DFT results

Al3P2As (P3m1); WC; calculated minimum direct energy gap 2.360 eV
AlBi2FeO6 (R3); DFT (PBE); crystal density 8.076 g cm⁻³; ⟨dNN⟩ 2.005 angstrom; unit-cell edge length a 5.540 angstrom; c lattice constant 13.85 angstrom; average of the 6 shortest interatomic distances from the Al site 1.953 angstrom
L12 Al₃Sc; DFT (PBE); bulk modulus K 87 GPa [observed: bulk modulus 91.5 GPa (L12 ordered cubic, 298 K)]
NbCr₃Cu₂O₈ (P6₃mc, No. 186); r2SCAN meta-GGA; largest atomic spin magnetic moment 2.920 μ_B
PtTa₃Si₄ (Pm, No. 6), +1% (001) biaxial strain; DFT (PBEsol); DOS near EF (about ±0.2 eV) 0.508 states/eV per atom; energy relative to the unstrained structure 1.732 meV/atom; mean in-plane normal stress in the tension-positive convention 1.821 GPa
Sc₂LaF₉ (Cmmm, No. 65); DFT (PBEsol); atomic volume 19 A^3/atom
trigonal Se (P3121); PET-OMat-S+D3(BJ) (machine-learned potential); atomic volume 25 A^3/atom [observed: volume 27.26 Å³/atom (diffraction)]
ScGaBN₃ (P3m1, No. 156); r2SCAN meta-GGA; atomic volume 11 A^3/atom
CaCuOTe (Cmcm); WC; calculated band gap 0.0 eV
AlScLa₂O₆ (P4/mmm, No. 123); MACE-MPA-0 (machine-learned potential); lowest zone-center optical phonon frequency (negative if imaginary) -94.70 1/cm
Rb₃PBr₆ (Fm-3m, No. 225); vdW-DF-cx; atomic volume 36 A^3/atom
ordered InAs₀.₇₅P₀.₂₅ (P-43m, No. 215), uniaxial strain ∥ [001]: +2.25%; CHGNet 0.3.0 (machine-learned potential); atomic volume 29 A^3/atom